Task: estimate the r2SCAN result for the (11-20) facet of Cd3Au2 (P-3m1, #164).
Answer: surface formation energy 0.75 J/m^2

Task: estimate the r2SCAN result for the (110) surface of GdAlSi (I41md).
Answer: work function Φ 3.97 eV

Q: What does G₀W₀@r²SCAN give for Cs2SiB4O9 (C2, #5) (start: r²SCAN)?
A: The min. Eg^dir (G0W0, r2SCAN start) is 8.02 eV and the difference between the direct and fundamental band gaps (G0W0 from r2SCAN) is 0.00 eV.

Q: What does r²SCAN+rVV10 give for Pb2InSb (I-42d, #122)?
A: The net magnetization is 0.00 Bohr magnetons per atom.

Task: estimate the r2SCAN result for the (33-1) facet of ZnCd2Te3 (Cc, #9).
Answer: surface formation energy 0.28 J/m^2

Q: What does band alignment (HSE06, as a correction to r²SCAN+rVV10) give for the (11-20) facet of MoMg3O6 (R-3, #148) (remark: from the mean of two faces 0.6 eV apart; about 0.6 eV more on a face of like energy)?
A: The minimum band offset relative to CdTe (HSE06) is 0.46 eV.

Q: What does r²SCAN+U give for MnSnI4 (C2/m)?
A: The E_exfol is 2.7 meV/Å².

Q: What does r2SCAN give for Sc5GeTe4 (I4/m, #87)?
A: The modulus of elasticity in shear is 38 GPa and the modulus of elasticity in tension is 95 GPa.

Q: What does r2SCAN give for the (211) surface of MnCo8 (I4/mmm)?
A: The surface formation energy is 2.58 J/m^2.

Q: What does r2SCAN give for Sn16Cu47Co (Cm, #8)?
A: The calculated band gap Eg is 0.00 eV.

Q: What does r2SCAN give for the (110) facet of AlTlSe2 (I4/mcm, #140)?
A: The surface formation energy is 0.12 J/m^2.

Task: estimate the r2SCAN result for Hf15ZrO32 (Im-3m).
Answer: average volume per atom 10.7 Å³ per atom

Q: What does r2SCAN give for LiHf4N5 (I4/m)?
A: The density is 11.68 g/cc, the cohesive energy Ec is 6.95 eV per atom and the total DOS at the Fermi energy is 0.189 per eV per atom.

As measured, CaSO4 (Cmcm) has a volume of 12.73 Å³/atom (diffraction).
Task: estimate the r2SCAN result for anhydrite (CaSO4).
Answer: average volume per atom 12.7 Å³ per atom

Task: estimate the r²SCAN+rVV10 result for the (001) facet of AlInSb2 (P-4m2, #115).
Answer: surface formation energy 0.78 J/m^2

In experiments on NaMgF3 (neighborite, Pnma), the density is 3.03 g/cm³ (measured specific gravity).
Q: What does r²SCAN+rVV10 give for NaMgF3 (Cmcm)?
A: The density is 3.22 g/cc, the energy above the convex hull of competing phases is 26 meV/atom and the cohesive energy Ec is 4.64 eV per atom.

Q: What does an estimate of Ce³⁺'s light (r²SCAN+U ΔSCF and a learned potential's force constants) give for LuRbO2 (R-3m, #166)?
A: The Ce(III) luminescence Stokes shift (est.) is 0.32 eV and the estimated FWHM of each of the two Ce³⁺ emission bands at room temperature is 245 meV.

Q: What does r2SCAN give for Mo2Nb2Ta (I4/mmm, #139)?
A: The bulk modulus B is 217 GPa.

Q: What does r2SCAN give for Ca2Ge3O8 (C2/m)?
A: The energy separation to the next conduction band at the CBM is 3.04 eV, the closest approach in energy of the top valence band to the next lower band around the VBM is 0.15 eV, the smallest principal effective mass of holes is 2.19 m0, the highest hole effective mass in any crystal direction is 13.71 m0, the depth of the highest opposite-spin valence state below the valence band maximum is 0.00 eV and the vertical energy spacing from the valence band edge to the next band below is 0.37 eV.

Q: What does DD-RSH-CAM with spin-orbit coupling give for GaN5O14 (I-4, #82)?
A: The calculated bandgap difference (lowest direct − fundamental, DD-RSH-CAM) is 0.02 eV.

Task: estimate the r2SCAN result for WHgO4 (C2/c, #15).
Answer: modulus of elasticity in shear 36 GPa and modulus of elasticity in tension 94 GPa

Task: estimate the G₀W₀@r²SCAN (with r²SCAN's spin-orbit coupling added) result for PbSb2O6-type SrSb2O6 (P-31m, #162).
Answer: calculated spin-orbit-corrected G0W0 minimum direct gap 5.95 eV and smallest vertical gap minus band gap by single-shot GW including spin-orbit effects 0.26 eV

Q: What does r²SCAN+U give for BaCu2V2O8 (I-42d)?
A: The bulk modulus B is 66 GPa.

Q: What does r²SCAN+rVV10, Reuss's bound at 300 K give for Sn3In3Zr10 (P-62m, #189)?
A: The BR (300 K, r2SCAN) is 106.3 GPa.

Q: What does RPBE give for the (001) facet of Ni2MgCe2 (P4/mbm, #127)?
A: The DFT (RPBE) adsorption energy for H* is -0.45 eV.

Task: estimate the r²SCANh result for MoW15Sc16N48 (R3, #146).
Answer: calculated band gap Eg 2.43 eV

Task: estimate the r2SCAN result for Ti3Tc2Al (P-3m1).
Answer: modulus of elasticity in shear 79 GPa and modulus of elasticity in tension 206 GPa

Task: estimate the the study of a defect (r²SCAN, against HSE06's band edges, with one trapped carrier's self-interaction removed) result for interstitial Sr in BaSi4O9 (P321).
Answer: energy of formation of the defect with the Fermi energy at the gap centre, in the growth limit that favours it 2.26 eV and interstitial formation energy at mid-gap (elemental reference) -0.50 eV

Q: What does r2SCAN give for GaZr3O (Cmcm, #63)?
A: The modulus of elasticity in shear is 78 GPa and the modulus of elasticity in tension is 199 GPa.

Q: What does a fit to the RPA's screening (on r²SCAN's bands) give for WSc6O12 (R-3, #148)?
A: The range-separation parameter is 1.44 Å⁻¹.

Task: estimate the r2SCAN result for Rh2Sr9Na3 (P-3m1, #164).
Answer: average volume per atom 45.4 Å³ per atom

Q: What does DD-RSH-CAM with spin-orbit coupling give for AgNa4Cl5 (I4/m, #87)?
A: The calculated band gap Eg is 6.70 eV.